First-principles data

Within SevenNet-0+D3(BJ) (machine-learned potential), MgZnSi2O6 (R3, No. 146) is found to have an elastic constant C44 of 62.41 GPa, a Poisson's ratio (Hill average) of 0.269, a longitudinal speed of sound in a polycrystal of 8.153 km/s, a transverse speed of sound in a polycrystal of 4.582 km/s and an elastic Debye temperature of 730.7 K.

Within SevenNet-l3i5 (machine-learned potential), Sr2AsF (P4/mmm, No. 123) is found to have an elastic constant C44 of 13.05 GPa, a Poisson's ratio (Hill average) of 0.279, a longitudinal speed of sound in a polycrystal of 4.066 km/s, a transverse speed of sound in a polycrystal of 2.250 km/s and an elastic Debye temperature of 250.3 K.

Within PET-MAD-S 1.6 (machine-learned potential), thallium copper titanium nitride (TlCuTiN2) (P-4m2, No. 115) is found to have an elastic constant C44 of 11.81 GPa.

Within SevenNet-l3i5 (machine-learned potential), BaFe2HfO6 (R3) is found to have an elastic constant C44 of 32.82 GPa, a Poisson's ratio (Hill average) of 0.311, a longitudinal speed of sound in a polycrystal of 5.046 km/s, a transverse speed of sound in a polycrystal of 2.642 km/s and an elastic Debye temperature of 375.1 K.

tantalum tungsten silicide (TaWSi2) (P4/mmm, No. 123) was studied in MACE-MPA-0 (machine-learned potential), where its elastic constant C44 equals 15.27 GPa and its Poisson's ratio (Hill average) equals 0.278.

Within MACE-MPA-0 (machine-learned potential), magnesium copper oxide (Mg4CuO5) (I4/m, No. 87) is found to have an elastic constant C44 of 111.3 GPa.

Hf5CN4 (R-3m, No. 166) was studied in MACE-MPA-0 (machine-learned potential), where its elastic constant C44 equals 161.0 GPa, its Poisson's ratio (Hill average) equals 0.268, its longitudinal speed of sound in a polycrystal equals 5.921 km/s, its transverse speed of sound in a polycrystal equals 3.335 km/s and its elastic Debye temperature equals 485.2 K.

Within MACE-MPA-0 (machine-learned potential), tungsten zirconium nitride (W3Zr2N5) (R-3m, No. 166) is found to have an elastic constant C44 of 75.23 GPa, a Poisson's ratio (Hill average) of 0.397, a longitudinal speed of sound in a polycrystal of 4.951 km/s, a transverse speed of sound in a polycrystal of 2.050 km/s and an elastic Debye temperature of 308.9 K.

GaAlAsSb (R3m, No. 160) was studied in PET-OMat-S+D3(BJ) (machine-learned potential), where its elastic constant C44 equals 28.19 GPa.

Within RPBE, HgMgSeTe (R3m) is found to have an elastic constant C44 of 9.56 GPa, a Poisson's ratio (Hill average) of 0.350, a longitudinal speed of sound in a polycrystal of 3.122 km/s, a transverse speed of sound in a polycrystal of 1.501 km/s and an elastic Debye temperature of 155.3 K.

Within MACE-MPA-0 (machine-learned potential), EuZn2CSe (P3m1, No. 156) is found to have an elastic constant C44 of 37.11 GPa.

Within MACE-MPA-0 (machine-learned potential), chromium tantalum niobium carbide (CrTaNbC3) (P3m1, No. 156) is found to have an elastic constant C44 of 184.1 GPa, a Poisson's ratio (Hill average) of 0.271, a longitudinal speed of sound in a polycrystal of 7.407 km/s, a transverse speed of sound in a polycrystal of 4.153 km/s and an elastic Debye temperature of 631.2 K.

arsenic (Pm-3m, No. 221) was studied in DFT-PBE, where its elastic constant C44 equals 24.21 GPa, its Poisson's ratio (Hill average) equals 0.289, its longitudinal speed of sound in a polycrystal equals 4.665 km/s, its transverse speed of sound in a polycrystal equals 2.543 km/s and its elastic Debye temperature equals 309.0 K. Measurements on As (rhombohedral, R-3m) find a Debye temperature of 282 K.

Within optB88-vdW, fcc gold is found to have an elastic constant C44 of 24.69 GPa. Experimentally, it has a C44 of 41.5 GPa (fcc, single crystal, 298 K, adiabatic).

Within DFT-PBEsol, B2 MgLi (Pm-3m) is found to have an elastic constant C44 of 29.23 GPa, a Poisson's ratio (Hill average) of 0.230, a longitudinal speed of sound in a polycrystal of 6.141 km/s, a transverse speed of sound in a polycrystal of 3.635 km/s and an elastic Debye temperature of 442.4 K.

Cd7S5Se2 (R3m, No. 160) was studied in Stillinger-Weber (force field), where its elastic constant C44 equals 35.56 GPa, its Poisson's ratio (Hill average) equals 0.233, its longitudinal speed of sound in a polycrystal equals 4.632 km/s, its transverse speed of sound in a polycrystal equals 2.732 km/s and its elastic Debye temperature equals 305.7 K.

Within MACE-MPA-0 (machine-learned potential), copper gallium tin oxide (CuGaSn2O6) (R3, No. 146) is found to have an elastic constant C44 of 37.72 GPa, a Poisson's ratio (Hill average) of 0.348, a longitudinal speed of sound in a polycrystal of 5.747 km/s, a transverse speed of sound in a polycrystal of 2.774 km/s and an elastic Debye temperature of 408.3 K.

lead titanium manganese oxide (Pb2TiMnO6) (P4/mmm, No. 123) was studied in PET-OMat-S (machine-learned potential), where its elastic constant C44 equals 94.33 GPa.

CdFeSeTe (R3m) was studied in PET-OMat-S (machine-learned potential) (remark: not the ground state), where its elastic constant C44 equals 12.78 GPa, its Poisson's ratio (Hill average) equals 0.354, its longitudinal speed of sound in a polycrystal equals 3.321 km/s, its transverse speed of sound in a polycrystal equals 1.580 km/s and its elastic Debye temperature equals 172.3 K.

Be2SbI (P3m1, No. 156) was studied in PET-OMat-S+D3(BJ) (machine-learned potential), where its elastic constant C44 equals 14.52 GPa and its Poisson's ratio (Hill average) equals 0.229.

MgY2GeS6 (P-6m2) was studied in PET-MAD-S 1.6 (machine-learned potential), where its elastic constant C44 equals 17.35 GPa.

Within DFT-PBEsol, potassium (Im-3m, No. 229) is found to have an elastic constant C44 of 2.90 GPa and a Poisson's ratio (Hill average) of 0.343. Experimentally, it has a C44 of 1.88 GPa (single crystal, 298 K, adiabatic) and a Poisson's ratio of 0.35 (bcc).

Within revPBE+D3(BJ), PbSiAs2 (R3m, No. 160) is found to have an elastic constant C44 of -14.44 GPa.

Within PET-OMat-S (machine-learned potential), Zr3W2Si3 (P63/mcm) is found to have an elastic constant C44 of 65.78 GPa.

silver hafnium sulfide (Ag4HfS4) (I-42m, No. 121) was studied in PET-OMAD-S (machine-learned potential), where its elastic constant C44 equals 11.53 GPa, its Poisson's ratio (Hill average) equals 0.360, its longitudinal speed of sound in a polycrystal equals 3.555 km/s, its transverse speed of sound in a polycrystal equals 1.662 km/s and its elastic Debye temperature equals 198.6 K.

Within DFT-PBE, gold cobalt selenide (AuCoSe2) (R3m, No. 160) is found to have an elastic constant C44 of -109.7 GPa.

Within GFN1-xTB (tight binding), indium gallium phosphide (InGa5P6) (P3m1, No. 156) is found to have an elastic constant C44 of 30.35 GPa.

scandium cobalt iron oxide (Sc2CoFeO6) (R3, No. 146) was studied in PET-OMat-S (machine-learned potential), where its elastic constant C44 equals 89.79 GPa.

Within GFN1-xTB (tight binding), gallium phosphide (P63mc, No. 186) (on the lattice of InP) is found to have an elastic constant C44 of 25.95 GPa, a Poisson's ratio (Hill average) of 0.132, a longitudinal speed of sound in a polycrystal of 4.641 km/s, a transverse speed of sound in a polycrystal of 3.022 km/s and an elastic Debye temperature of 330.1 K. Measurements on unstrained GaP (F-43m) find a Poisson's ratio of 0.244 (isotropic average of measured elastic constants), a longitudinal speed of sound of 6.3 km/s and a transverse speed of sound of 3.75 km/s. Measurements on unstrained GaP (zincblende, F-43m) find a Debye temperature of 445 K.

Within PET-OMat-S (machine-learned potential), intermetallic AgTiAl2 (P-6m2, No. 187) is found to have an elastic constant C44 of 69.90 GPa, a Poisson's ratio (Hill average) of 0.281, a longitudinal speed of sound in a polycrystal of 5.891 km/s, a transverse speed of sound in a polycrystal of 3.248 km/s and an elastic Debye temperature of 422.1 K.

Within PET-OMat-S (machine-learned potential), intermetallic RuCuNb2 (P4/mmm, No. 123) is found to have an elastic constant C44 of 87.22 GPa, a Poisson's ratio (Hill average) of 0.365, a longitudinal speed of sound in a polycrystal of 5.332 km/s, a transverse speed of sound in a polycrystal of 2.455 km/s and an elastic Debye temperature of 328.9 K.

magnesium bismuthide (P-3m1, No. 164) (on the lattice of Mg3Sb2) was studied in DFT-PBE (remark: doubtful), where its elastic constant C44 equals 21.43 GPa, its Poisson's ratio (Hill average) equals 0.351, its longitudinal speed of sound in a polycrystal equals 3.523 km/s, its transverse speed of sound in a polycrystal equals 1.687 km/s and its elastic Debye temperature equals 188.4 K. Experiment gives unstrained Mg3Bi2 (P-3m1) a longitudinal speed of sound of 3.12 km/s (polycrystal, resonant ultrasound spectroscopy), a transverse speed of sound of 1.52 km/s and a Debye temperature of 175 K (single crystal, calorimetric, T^3 term of low-temperature heat capacity).